DFT results

At the GGA-PBE level, Ti<sub>2</sub>MgCaO<sub>6</sub> (I-42m, #121) shows a theoretical minimum vertical band gap of 2.453 eV.
According to rSCAN, Ga<sub>2</sub>BiLaO<sub>6</sub> (P4/mmm, #123) has a theoretical minimum vertical band gap of 3.072 eV.
Experimentally, MgZn3O4 (alloy, P63mc) has a band gap of 3.83 eV (film, optical absorption). At the HSE06@PBE level, MgZn3O4 (I-42m) (+1.5% biaxial strain in the (100) plane) shows a theoretical minimum vertical band gap of 2.904 eV.
At the HSE06@PBE level, Zn<sub>2</sub>HgCdS<sub>4</sub> (P3m1, #156) (at 8 GPa) shows a theoretical minimum vertical band gap of 1.823 eV.
As measured, Si3N4 (P31c) has an optical gap of 5.6 eV (powder, diffuse reflectance edge). At the PW91 level, alpha-trisilicon tetranitride (P31c, #159) shows a theoretical minimum vertical band gap of 4.700 eV.
At the GGA-PBE level, strontium hydride fluoride (SrHF) (F-43m, #216) shows a theoretical minimum vertical band gap of 4.753 eV.
At the HSE level, Zr<sub>3</sub>HfS<sub>8</sub> (I-42m, #121) shows a theoretical minimum vertical band gap of 1.954 eV.
According to GGA-PBE, HfZrTi2O8 (Pm) (+2% biaxial strain in the (001) plane) has a theoretical minimum vertical band gap of 2.149 eV.